First-principles data

ordered Hf0.5Zr1.5Pt (P4mm, #99) / DFT (r2SCAN) / mean atomic volume: 20 Å3/atom
Li2Al (Cmcm) / DFT-PBEsol / mean atomic volume: 16 Å3/atom
tetragonal lead titanate (P4mm, #99), biaxial ε∥ = +1.5%, (110) plane / DFT (LDA) / mean atomic volume: 12 Å3/atom; vs expt.: unstrained PbTiO3 (P4mm): volume 12.67 Å³/atom (158 K, diffraction)
MoRu2Si (P4/mmm) / BEEF-vdW / mean atomic volume: 14 Å3/atom
ordered AlSe0.75S0.25 (Cm, #8) / BEEF-vdW / mean atomic volume: 26 Å3/atom
PdIn (R-3m) / DFT-PBEsol / mean atomic volume: 18 Å3/atom
Li2S3Si (Cc, #9) / r2SCAN+D3(BJ) / mean atomic volume: 19 Å3/atom
CdHgZn3S3Te2 (Cm) / DFT (r2SCAN) / mean atomic volume: 25 Å3/atom
ordered Ge0.5Si4.5C (Pmm2, #25), uniaxially strained by +0.8% along [100] / GFN1-xTB (tight binding) / mean atomic volume: 18 Å3/atom
perovskite barium stannate / BEEF-vdW / mean atomic volume: 15 Å3/atom; vs expt.: volume 13.87 Å³/atom (diffraction)
MgZnSe2 (I-42d) / DFT (r2SCAN) / mean atomic volume: 24 Å3/atom
N2ScY (Pmmn, #59) / DFT-PBEsol / mean atomic volume: 13 Å3/atom
AlBaGaO4 (P1, #1) / hybrid DFT (HSE06) / mean atomic volume: 15 Å3/atom
NbPd2 (C2/m, #12) / DFT-PBEsol / mean atomic volume: 15 Å3/atom
O9YZr4 (P1, #1), under an applied pressure of 10 GPa / hybrid DFT (HSE06) / mean atomic volume: 12 Å3/atom
Mg2NbIn (P4/mmm) / SOGGA11 / mean atomic volume: 21 Å3/atom
FNa2RbTe (P4/mmm, #123) / DFT (r2SCAN) / mean atomic volume: 26 Å3/atom
Ag3Bi2K3 (R-3m, #166) / MACE-MPA-0 (machine-learned potential) / mean atomic volume: 33 Å3/atom
Ni5Ta (F-43m, #216), uniaxially strained by -1.2% along [111] / EAM (force field) / mean atomic volume: 12 Å3/atom
tristrontium silicate (Sr3SiO5) (I4/mcm, #140) / DFT-PBEsol / mean atomic volume: 14 Å3/atom; vs expt.: Sr3SiO5 (P4/ncc): volume 14.32 Å³/atom (diffraction)
GaPd2Y (Fm-3m, #225) / HISS / mean atomic volume: 18 Å3/atom
Al3Mg2Ni (P63/mmc, #194) / DFT-PBEsol / mean atomic volume: 16 Å3/atom
ordered In0.5Ga0.5S0.5Se0.5 (P3m1, #156), biaxial ε∥ = +1.5%, (0001) plane / PET-OMAD-S+D3(BJ) (machine-learned potential) / mean atomic volume: 24 Å3/atom
BrI2 (C2, #5) / HSE06+D3 (remark: doubtful: it relaxed to a cell whose proportions differ from the given one's by over 8%) / mean atomic volume: 45 Å3/atom
CsNaCdS2 (I-4m2) / BLYP / mean atomic volume: 31 Å3/atom
CuTaTi (P4/nmm, #129), under an applied pressure of 6 GPa / DFT-PBEsol / mean atomic volume: 15 Å3/atom
ScIrCo4 (F-43m) / DFT-PBEsol / mean atomic volume: 12 Å3/atom
Li5Ni (P-62m) / HISS+SOC / mean atomic volume: 16 Å3/atom
ordered Cs0.5Rb0.5HS (Pm, #6), biaxial ε∥ = +1.5%, (100) plane / PET-OMat-S (machine-learned potential) / mean atomic volume: 31 Å3/atom
HfPTi (P4/nmm, #129) / MACE-MPA-0 (machine-learned potential) / mean atomic volume: 16 Å3/atom
Ga5P2As3 (I-4m2) / DFT (r2SCAN) / mean atomic volume: 22 Å3/atom
Bi2MgSn (I-42d, #122) / DFT (r2SCAN) / mean atomic volume: 38 Å3/atom